{"formula": "Cs2CoAl4Si2", "sg": "I4/mmm", "xc": "r2SCAN+rVV10", "mean atomic volume [Å^3/atom]": 23}
{"formula": "TaSbO4", "sg": "Pnna", "xc": "DFT-r2SCAN", "mean atomic volume [Å^3/atom]": 14, "experiment": "volume = 13.37 Å³/atom (diffraction)"}
{"formula": "Ba5AuTa24O66", "sg": "C2", "xc": "DFT-r2SCAN", "mean atomic volume [Å^3/atom]": 13}
{"formula": "MgAl2O4 spinel", "sg": "Fd-3m", "xc": "DFT-r2SCAN", "mean atomic volume [Å^3/atom]": 9, "experiment": "volume = 9.87 Å³/atom (diffraction)"}
{"formula": "Tl2CaSe2", "sg": "R-3m", "xc": "rev-vdW-DF2", "mean atomic volume [Å^3/atom]": 30}
{"formula": "PdMo13S26", "sg": "R3", "xc": "HSE06+D3", "mean atomic volume [Å^3/atom]": 17}
{"formula": "Cu2MgSiS4", "sg": "Pmn21", "xc": "DFT-r2SCAN", "mean atomic volume [Å^3/atom]": 19, "experiment": "volume = 18.83 Å³/atom (293 K, diffraction)"}
{"formula": "WCrGe", "sg": "I4/mmm", "xc": "DFT-r2SCAN", "mean atomic volume [Å^3/atom]": 15}
{"formula": "PdSiTe", "sg": "P213", "xc": "DFT-r2SCAN", "mean atomic volume [Å^3/atom]": 20}
{"formula": "orthorhombic Sb2Se3", "sg": "Pnma", "xc": "HSE06+D3", "mean atomic volume [Å^3/atom]": 27, "experiment": "volume = 26.92 Å³/atom (diffraction)"}
{"formula": "Tl2Al2W3MoO16", "sg": "P3m1", "xc": "r2SCAN+rVV10", "mean atomic volume [Å^3/atom]": 16}
{"formula": "Ba3VSe5", "sg": "P63/mcm", "xc": "r2SCAN+rVV10", "mean atomic volume [Å^3/atom]": 28}
{"formula": "Ta2Nb2W3As2", "sg": "I4/mmm", "xc": "DFT-r2SCAN", "mean atomic volume [Å^3/atom]": 17}
{"formula": "NaTlAs4O12", "sg": "C2/m", "xc": "r2SCAN+rVV10", "mean atomic volume [Å^3/atom]": 11}
{"formula": "fcc Ir", "sg": "Fm-3m", "case": "no spin", "xc": "DFT-r2SCAN", "mean atomic volume [Å^3/atom]": 14, "experiment": "Ir (Fm-3m): volume = 14.15 Å³/atom (diffraction)"}
{"formula": "WFeSi", "sg": "Ama2", "xc": "DFT-r2SCAN", "mean atomic volume [Å^3/atom]": 12}